{"compound": "Sr2PdAg", "space_group": "Fm-3m", "method": "DFT-r2SCAN", "computed Eg [eV]": 0.00}
{"compound": "Ir5Pt(100) surface", "space_group": "Cmmm", "system": "7.7-Å-thick slab", "method": "HSEsol", "computed Eg [eV]": 0.00}
{"compound": "IrRh3(110) surface", "space_group": "Pmmm", "system": "4.4-Å-thick slab", "method": "HSEsol+SOC", "computed Eg [eV]": 0.00}
{"compound": "Mg2HgZnSe4(100) surface", "space_group": "I-42m", "system": "11.9-Å-thick slab", "method": "HSEsol", "computed Eg [eV]": 2.18}
{"compound": "Zn3CdGe4N8", "space_group": "P1", "method": "evGW0@PBEsol", "computed Eg [eV]": 2.90}
{"compound": "GeSnSiC3", "space_group": "P1", "method": "TASK", "computed Eg [eV]": 0.29}
{"compound": "La3Rh2CuIn3(10-10) surface", "space_group": "P-62m", "system": "6.5-Å-thick slab", "method": "DFT-HSE06", "computed Eg [eV]": 0.00}
{"compound": "AgF(10-10) surface", "space_group": "P63/mmc", "system": "7.9-Å-thick slab", "method": "DFT-HSE06", "computed Eg [eV]": 1.33, "lab value": "bulk AgF (Fm-3m): band gap 2.8 eV (4.8 K)"}